[optB88-vdW] orthorhombic Ag2Cd intermetallic in #71: average volume per atom = 18.8 Å3/atom
[GGA-PBEsol] YScTaNbO8 in P2: average volume per atom = 11.9 Å3/atom
[GGA-PBEsol] orthorhombic Ga2PAs in #26: average volume per atom = 21.3 Å3/atom
[GGA-PBEsol] tetragonal Si3GeO8 in #115: average volume per atom = 18.0 Å3/atom
[LDA] cubic tantalum(IV) carbide: average volume per atom = 10.7 Å3/atom; vs observed: volume = 11.04 Å³/atom (diffraction)
[GGA-PBE] cubic Cs4IBr3 in #229: average volume per atom = 44.8 Å3/atom
[GGA-PBEsol] zinc-blende GaP in F-43m: average volume per atom = 20.2 Å3/atom; vs observed: volume = 20.24 Å³/atom (diffraction)
[PBE+D3(BJ)] orthorhombic germanium(IV) selenide in #72: average volume per atom = 28.1 Å3/atom